We ran rigid-ion Morse (force field) on TiZrO4 (Cmmm, no. 65) (uniaxial strain ∥ [001]: +1.5%, transverse dimensions constant) (remark: without LO-TO splitting) and found that its highest-frequency Γ mode without LO–TO splitting is 894 1/cm. In the lab, unstrained TiZrO4 (zirconium titanate, Zr/Ti disordered, Pbcn) shows a highest zone-centre phonon of 790 cm⁻¹ (powder, Raman spectroscopy).